DFT results

crystal, space group, case, method, result, experiment
Sr2In2Bi, Cmmm, -, r2SCAN, DOS within ~0.2 eV of E_F 0.427 states/eV per atom, -
CuAu-ordered CuInS₂, -, +1% uniaxial strain along [110], rMS-RPBEl, atomic volume 21.7 Å³/atom, unstrained CuInS2 (I-42d): volume = 21.04 Å³/atom (diffraction)
RhCo2Ni, Pmm2, +0.75% biaxial strain in the (001) plane, LDA, computed VBM–CBM gap 0.00 eV, -
MgHgZnSe₃, Imm2, -, PBEsol, m_h* (harmonic average over directions) 0.197 m0, -